Q: What does HISS give for indium at the thallium position (InTl) in barium thallium niobium oxide (Ba2TlNbO6) (I4/m) (1 in 4)?
A: The calculated largest eigenvalue gap in the neighborhood of the Fermi level is 4.689 eV and the calculated HOMO-LUMO energy gap ΔE_HL is 4.689 eV.

Task: estimate the DD-r²SCANH result for Zn3S2Se (I-4m2).
Answer: calculated largest eigenvalue gap in the neighborhood of the Fermi level 3.351 eV and calculated HOMO-LUMO energy gap ΔE_HL 3.351 eV

Task: estimate the GGA-PBEsol result for selenium at the copper position (SeCu) in copper(I) tetracyanoborate (P-43m) (1 in 4).
Answer: calculated largest eigenvalue gap in the neighborhood of the Fermi level 2.485 eV and calculated HOMO-LUMO energy gap ΔE_HL 0.225 eV

Task: estimate the r²SCAN+rVV10 result for lead at the lithium position (PbLi) in lithium cadmium gallium selenide (LiCd2GaSe4) (I-4) (1 in 4).
Answer: calculated largest eigenvalue gap in the neighborhood of the Fermi level 0.871 eV and calculated HOMO-LUMO energy gap ΔE_HL 0.000 eV

Task: estimate the HSE06+D3(BJ) result for ordered In0.5Ga0.5S0.75Se0.25 (R3m).
Answer: calculated largest eigenvalue gap in the neighborhood of the Fermi level 1.686 eV and calculated HOMO-LUMO energy gap ΔE_HL 1.686 eV

Task: estimate the r²SCAN50 result for bismuth at the titanium position (BiTi) (site 3 of 3) in Ti3SiO8 (Pm) (1 in 6) (remark: doubtful).
Answer: calculated largest eigenvalue gap in the neighborhood of the Fermi level 4.015 eV

Task: estimate the r²SCAN0 result for a neutral platinum interstitial (Pt_i) in platinum selenide (PtSe) (P4_2/m) (32-atom cell).
Answer: calculated largest eigenvalue gap in the neighborhood of the Fermi level 0.691 eV and calculated HOMO-LUMO energy gap ΔE_HL 0.691 eV

Q: What does RS-DDH give for KIBr2 (R-3m)?
A: The calculated largest eigenvalue gap in the neighborhood of the Fermi level is 4.279 eV and the calculated HOMO-LUMO energy gap ΔE_HL is 4.279 eV.

Q: What does HSE06 give for ordered Ga0.4Al0.6As0.2Sb0.8 (P1)?
A: The calculated largest eigenvalue gap in the neighborhood of the Fermi level is 1.120 eV and the calculated HOMO-LUMO energy gap ΔE_HL is 1.120 eV.

Task: estimate the DD-r²SCANH result for As substituting for S (site 2 of 3) in Sr2ZnS3 (Pnma) (1 in 24) (remark: doubtful).
Answer: calculated largest eigenvalue gap in the neighborhood of the Fermi level 1.791 eV

Task: estimate the SCAN+rVV10 result for lead at the gallium position (PbGa) in silver zinc gallium telluride (AgZnGaTe3) (Cm) (16.7% Pb).
Answer: calculated largest eigenvalue gap in the neighborhood of the Fermi level 0.217 eV and calculated HOMO-LUMO energy gap ΔE_HL 0.000 eV

Q: What does HSE06 give for tellurium at the arsenic position (TeAs) in ordered CdGeP1.5As0.5 (C2) (1 in 4)?
A: The calculated largest eigenvalue gap in the neighborhood of the Fermi level is 1.152 eV and the calculated HOMO-LUMO energy gap ΔE_HL is 0.000 eV.

Q: What does HSE06 give for Sc2GaAl2N5 (R3m)?
A: The calculated largest eigenvalue gap in the neighborhood of the Fermi level is 2.227 eV and the calculated HOMO-LUMO energy gap ΔE_HL is 2.227 eV.

Task: estimate the MS0 result for a neutral selenium vacancy defect (VSe) (next to 3 In) in a sheet of indium selenide (InSe2) (24-atom cell).
Answer: calculated largest eigenvalue gap in the neighborhood of the Fermi level 0.339 eV and calculated HOMO-LUMO energy gap ΔE_HL 0.057 eV

Q: What does r²SCAN+rVV10 give for antimony at the nickel position (SbNi) in CdI2-type nickel(IV) oxide (1 in 9)?
A: The calculated largest eigenvalue gap in the neighborhood of the Fermi level is 1.177 eV and the calculated HOMO-LUMO energy gap ΔE_HL is 0.000 eV.

Q: What does LDA give for a neutral sulfur vacancy defect (VS) in cesium iridium sulfide (CsIrS2) (P6_3/mmc) (32-atom cell)?
A: The calculated largest eigenvalue gap in the neighborhood of the Fermi level is 0.862 eV and the calculated HOMO-LUMO energy gap ΔE_HL is 0.862 eV.

Task: estimate the HSE12 result for Hg2ZnSTe2 (I-4m2).
Answer: calculated largest eigenvalue gap in the neighborhood of the Fermi level 0.814 eV and calculated HOMO-LUMO energy gap ΔE_HL 0.814 eV

Q: What does HSE06 give for Au substituting for Pb (site 1 of 4) in Pb8Se3Te5 (P-4m2) (1 in 16)?
A: The calculated largest eigenvalue gap in the neighborhood of the Fermi level is 0.615 eV and the calculated HOMO-LUMO energy gap ΔE_HL is 0.000 eV.

Q: What does r²SCAN0 give for iron at the tantalum position (FeTa) (site 2 of 2) in strontium tantalum oxide (SrTa4O11) (P6_322) (1 in 8)?
A: The calculated largest eigenvalue gap in the neighborhood of the Fermi level is 1.864 eV, the calculated HOMO-LUMO energy gap ΔE_HL is 1.864 eV, the net spin magnetic moment per cell is 3 Bohr magnetons and the highest spin magnetic moment among all atomic sites is 3.222 Bohr magnetons.

Task: estimate the GGA-PBEsol result for gallium at the germanium position (GaGe) in K2CdGeO4 (I-4) (1 in 4).
Answer: calculated largest eigenvalue gap in the neighborhood of the Fermi level 2.242 eV and calculated HOMO-LUMO energy gap ΔE_HL 0.000 eV

Q: What does HSE06 give for gallium at the cadmium position (GaCd) in cesium magnesium cadmium arsenide (CsMg2Cd2As3) (Pmmm) (1 in 8)?
A: The calculated largest eigenvalue gap in the neighborhood of the Fermi level is 0.756 eV and the calculated HOMO-LUMO energy gap ΔE_HL is 0.000 eV.

Experimentally, La2MoO6 (I-42m) has a band gap of 3.65 eV (powder, absorption edge from reflection spectrum).
Task: estimate the HSEsol result for lanthanum molybdenum oxide (La2MoO6) (P2_1/c).
Answer: calculated largest eigenvalue gap in the neighborhood of the Fermi level 3.849 eV and calculated HOMO-LUMO energy gap ΔE_HL 3.849 eV

Q: What does HSE06 give for Cd5ZnSe5Te (Pmm2)?
A: The calculated largest eigenvalue gap in the neighborhood of the Fermi level is 1.300 eV and the calculated HOMO-LUMO energy gap ΔE_HL is 1.300 eV.

Q: What does optB88-vdW give for Al7P2As3Sb2 (R3m)?
A: The calculated largest eigenvalue gap in the neighborhood of the Fermi level is 0.449 eV and the calculated HOMO-LUMO energy gap ΔE_HL is 0.449 eV.

Task: estimate the HSE06 result for Mg substituting for Ge (4-fold site) in titanite-type CaGe2O5 (C2/c) (25% Mg).
Answer: calculated largest eigenvalue gap in the neighborhood of the Fermi level 2.182 eV, calculated HOMO-LUMO energy gap ΔE_HL 1.310 eV, net spin magnetic moment per cell 2 Bohr magnetons and highest spin magnetic moment among all atomic sites 0.687 Bohr magnetons

Q: What does r²SCAN give for germanium at the boron position (GeB) in rubidium tetracyanoborate (I4_1/a) (1 in 4) (remark: doubtful: the cell's symmetry or starting geometry may have kept it from a lower structure)?
A: The calculated largest eigenvalue gap in the neighborhood of the Fermi level is 4.667 eV and the calculated HOMO-LUMO energy gap ΔE_HL is 0.677 eV.

Task: estimate the HSE06 result for nitrogen at the oxygen position (NO) (site 2 of 3) in strontium titanium lead oxide (Sr2TiPbO6) (P2_1/c) (1 in 24).
Answer: calculated largest eigenvalue gap in the neighborhood of the Fermi level 2.370 eV, calculated HOMO-LUMO energy gap ΔE_HL 2.370 eV, net spin magnetic moment per cell 1 Bohr magnetons and highest spin magnetic moment among all atomic sites 0.727 Bohr magnetons

Q: What does MS0 give for chlorine at the sulfur position (ClS) (next to 2 Cd and 2 Mg) in ordered Mg0.25Cd0.75S (P-4m2) (1 in 16)?
A: The calculated largest eigenvalue gap in the neighborhood of the Fermi level is 1.929 eV and the calculated HOMO-LUMO energy gap ΔE_HL is 0.000 eV.

Q: What does r²SCAN give for chlorine at the selenium position (ClSe) (site 2 of 6) in a sheet of ScBi2SbSe6 (1 in 24)?
A: The calculated largest eigenvalue gap in the neighborhood of the Fermi level is 1.103 eV and the calculated HOMO-LUMO energy gap ΔE_HL is 0.000 eV.

Measurements on undoped Tl2GeS3 (P-1) find a band gap of 2.3 eV.
Q: What does rVV10 give for Bi substituting for Ge in Tl2GeS3 (P-1) (1 in 6) (remark: doubtful: it relaxed to a cell whose proportions differ from the given one's by over 8%)?
A: The calculated largest eigenvalue gap in the neighborhood of the Fermi level is 1.300 eV and the calculated HOMO-LUMO energy gap ΔE_HL is 0.000 eV.

Q: What does r²SCAN give for an isolated sheet of SbSeCl?
A: The calculated largest eigenvalue gap in the neighborhood of the Fermi level is 1.426 eV and the calculated HOMO-LUMO energy gap ΔE_HL is 1.426 eV.

Q: What does r²SCAN give for Cu substituting for Hg in MgCdHgTe3 (Cm) (1 in 6)?
A: The calculated largest eigenvalue gap in the neighborhood of the Fermi level is 1.098 eV and the calculated HOMO-LUMO energy gap ΔE_HL is 0.000 eV.